## GaSb (P42/mnm), (001) surface, 8.7 Å film
DFT-LDA results
computed minimum vertical band gap: 0.627 eV
expt.: bulk GaSb (sphalerite, F-43m): band gap = 0.7 eV

## AgBaI₃ (No. 12), (001) face, thickness t = 10.2 Å
HSE results
computed minimum vertical band gap: 4.024 eV

## Zn₂Cs₂STe₂ (No. 12), (110) face, thickness t = 4.1 Å
HSE results
computed minimum vertical band gap: 3.380 eV

## AuKS₃ (No. 15)
HISS results
computed minimum vertical band gap: 3.518 eV
hole conductivity effective mass (directional harmonic mean): 1.439 m_0

## alpha-gallium dibromide, (001) face, thickness t = 10.0 Å
r²SCAN results
computed minimum vertical band gap: 3.660 eV

## cadmium sulphide (No. 136), (001) face, thickness t = 10.4 Å
r²SCAN results
computed minimum vertical band gap: 1.958 eV
expt.: bulk CdS (P63mc): band gap = 2.4 eV (bulk)

## HgCuSI (No. 33), (010) face, thickness t = 8.3 Å
r²SCAN results
computed minimum vertical band gap: 1.275 eV

## ZnCu₂I₄ (No. 121), (101) face, thickness t = 10.6 Å
sX-LDA results
computed minimum vertical band gap: 3.500 eV
expt.: ZnCu2I4 (I-42m): band gap = 3.1 eV (film, optical absorption)